Volume: calculated and measured

### C4H4O3N2 (P212121)
| source | value | notes |
|---|---|---|
| r2SCAN+rVV10 | 9.33 Å³/atom | calculated |
| lab | 9.99 Å³/atom | 168 K, diffraction |

### LiCo(SO4)(OH) (P21/c)
| source | value | notes |
|---|---|---|
| r2SCAN+U | 9.98 Å³/atom | calculated |
| lab | 9.96 Å³/atom | diffraction |

### C5H3N3OS (C2/c)
| source | value | notes |
|---|---|---|
| r2SCAN+rVV10 | 11.72 Å³/atom | calculated |
| lab | 12.35 Å³/atom | 153 K, diffraction |

### C8H7FO3 (C2)
| source | value | notes |
|---|---|---|
| r2SCAN+rVV10 | 9.45 Å³/atom | calculated |
| lab | 9.86 Å³/atom | 122 K, diffraction |

### zircon-type LuVO4 (I41/amd)
| source | value | notes |
|---|---|---|
| LDA | 12.2 Å³/atom | calculated |
| HSE | 12.81 Å³/atom | calculated |
| GGA-PBEsol | 12.7 Å³/atom | calculated |
| lab | 12.80 Å³/atom | 298 K, diffraction |

### CH10AlFN2O6P2 (Cmcm)
| source | value | notes |
|---|---|---|
| r2SCAN+rVV10 | 9.32 Å³/atom | calculated |
| lab | 9.48 Å³/atom | 153 K, diffraction |

### C2H8FN4O4P (Cc)
| source | value | notes |
|---|---|---|
| r2SCAN+D3(BJ) | 9.079 Å³/atom | calculated |
| r2SCAN+rVV10 | 8.97 Å³/atom | calculated |
| PET-OMat-S+D3(BJ) (machine-learned potential) | 9.41 Å³/atom | calculated |
| lab | 9.40 Å³/atom | 120 K, diffraction |

### Cs2Au2Se3 (C2/c)
| source | value | notes |
|---|---|---|
| GGA-PBE | 37.42 Å³/atom | calculated |
| r2SCAN+rVV10 | 33.02 Å³/atom | calculated |
| lab | 33.66 Å³/atom | diffraction |

### alpha-MoCl5 (C2/m)
| source | value | notes |
|---|---|---|
| r2SCAN+U+rVV10 | 24.97 Å³/atom | calculated |
| lab | 25.90 Å³/atom | diffraction |

### Yb5Au3 (I4/mcm)
| source | value | notes |
|---|---|---|
| r²SCAN | 25.9 Å³/atom | calculated |
| lab | 27.06 Å³/atom | diffraction |

### beta-TeO3
| source | value | notes |
|---|---|---|
| LDA | 11.09 Å³/atom | calculated |
| GGA-PBEsol | 11.69 Å³/atom | calculated |
| GGA-PBE | 12.17 Å³/atom | calculated |
| lab | 11.35 Å³/atom | diffraction |
| lab | 11.27 Å³/atom | diffraction |

### Ba3Ga2(HPO3)6 (R-3)
| source | value | notes |
|---|---|---|
| r²SCAN | 12.97 Å³/atom | calculated |
| lab | 12.91 Å³/atom | 293 K, diffraction |